Simulation summary

PbGa2 [I4/mmm] by DFT-LDA (remark: doubtful) -> mean Fermi speed 12.36 10⁵ m/s
NaInAsH [P6_3mc] by TPSSh -> calculated minimum direct energy gap 1.523 eV
MgAl2SnO6 [P-3m1], under an applied pressure of 6 GPa by DFT-LDA -> calculated electronic band gap 0.22 eV
CaNb2In4 [I4/mmm] by PET-OMat-S (machine-learned potential) -> ΔE_f -0.13 eV per atom
rhombohedral BiAlO3 [R3c], under biaxial strain of +1% in the (11-20) plane by GGA-PBEsol -> calculated electronic band gap 2.77 eV
CaSnO3 [R-3] by GGA-PBEsol -> atomic volume 13.4 Å³ per atom; vs expt.: volume = 13.29 Å³/atom (diffraction)
MgCoMn2B [P4/mmm] by BEEF-vdW -> ΔE_f -0.02 eV per atom
Cd2SnS3 [Immm] by PET-OMAD-S (machine-learned potential) -> Debye temperature from elastic wave velocities 271.8 K
FeB-type manganese monoboride [Pnma], uniaxially strained by -1.5% along [010] by optPBE-vdW -> mean density of states in a window of roughly ±0.2 eV centred on E_F 0.629 states/eV per atom, near-E_F spin polarization 32.97 %, maximum local spin moment 1.819 μB
FrAgSnCl2F4 [C2], +1.6% biaxial strain in the (001) plane, other dimensions held by HSE -> calculated electronic band gap 4.39 eV
ordered CdSi0.5Ge0.5O3 [R-3], R-3-type order, 100% pairs of dissimilar atoms by r²SCAN -> configurational energy (R3 ordering taken as zero) 0.690 meV per atom
Ir2Ni [C2/m] by r²SCAN -> total magnetic moment per atom 0.43 μB per atom
La2FeCdO6 [R-3] by PET-OMat-S (machine-learned potential) -> C11 191.4 GPa, C12 108.4 GPa, C13 61.95 GPa, C33 177.0 GPa, C44 4.15 GPa
CoAg [P21/m] by MACE-MPA-0 (machine-learned potential) (remark: doubtful) -> ΔE_f 0.37 eV per atom
ScPtCuSn [F-43m] by OFR2 -> mean density of states in a window of roughly ±0.2 eV centred on E_F 0.359 states/eV per atom, mean Fermi speed 5.407 10⁵ m/s
ordered AlP0.125As0.375Sb0.5 [C2], uniaxially strained by -0.75% along [010] by r²SCAN -> atomic volume 25.6 Å³ per atom
SrS3 [P-421m] by AM05 -> ΔE_f -1.21 eV per atom
IrAuS4 [P2/m], under biaxial strain of +0.75% in the (001) plane by HSE -> lattice constant a 4.568 Å, b-axis length 3.577 Å, c 7.005 Å, D_calc 7.506 g/cm³, ⟨d_NN⟩ 2.282 Å, minimum first-shell coordination distance d_min of Ir 2.363 Å
LaYBi2 [P4/mmm] by GGA-PBEsol -> C33 139.7 GPa, C44 17.74 GPa, Voigt-Reuss-Hill Poisson ratio ν_VRH 0.270, isotropic aggregate V_P 3.425 km/s, transverse acoustic velocity v_T in polycrystalline form 1.923 km/s, Debye temperature from elastic wave velocities 198.9 K
Ba2Ca2PBiS [I4mm] by GGA-PBEsol -> m_e* 0.16 m_0
NbV3Mo2Si2 [Pmm2], uniaxially strained by +1.5% along [010] by HSE -> calculated electronic band gap 0.00 eV
Pd5CuSn4 [P4/mmm] by SG4 (remark: doubtful: it includes the strain energy of another functional's geometry) -> ΔE_f -0.42 eV per atom
Cd3Mg4SSe6 [Cm] by PET-MAD-S 1.6 (machine-learned potential) (remark: without LO-TO splitting) -> maximum zone-center phonon frequency (no LO-TO splitting) 327 cm^-1
TaNb2Ni2Al7 [Cm], uniaxially strained by +3% along [010] by MS2 -> mean density of states in a window of roughly ±0.4 eV centred on E_F 0.607 states/eV per atom